First-principles data

formula, space group, system, functional, remark, result, measured
4H-Ge, P6₃/mmc, +1.2% (112̄0) biaxial strain, PBEsol, -, cell volume per atom 23.3 Å³ per atom, unstrained Ge (Fd-3m): volume 22.63 Å³/atom (diffraction)
Al₅As₂P₃, R3m, -, optB86b-vdW, doubtful: it includes the strain energy of another functional's geometry, E_form -0.58 eV/atom, -
Ag₂VPO₆, C2/m, +2% (010) biaxial strain, PBEsol, -, energy difference ΔE with respect to the unstrained lattice 3.111 meV/atom; half-trace of the in-plane stress tensor (compression negative) 1.920 GPa, -
InGaSTe, Pm, -1% biaxial strain in the (001) plane, PBEsol, -, softest optical mode frequency at q = 0 (negative if unstable) 37.89 cm⁻¹, -
Sr2ZrTiN4, P4mm, on the lattice of Ba2ZrTiN4, LDA, -, calculated bandgap energy 0.83 eV, -
AgHg2InS4, I-42m, -, SOGGA, -, elastic constant C44 22.70 GPa; ν_VRH 0.388; longitudinal acoustic velocity (polycrystalline average) 3.623 km s⁻¹; polycrystalline transverse sound velocity 1.550 km s⁻¹; θD^el 179.9 K, -
Mg₄Cl₃FAt₄, I4̄2m, -, BEEF-vdW, -, E_form -1.44 eV/atom, -
calcium silver aluminum germanide CaAgAl₄Ge₂, R3̄m, -, PBEsol, -, cell volume per atom 20.1 Å³ per atom, -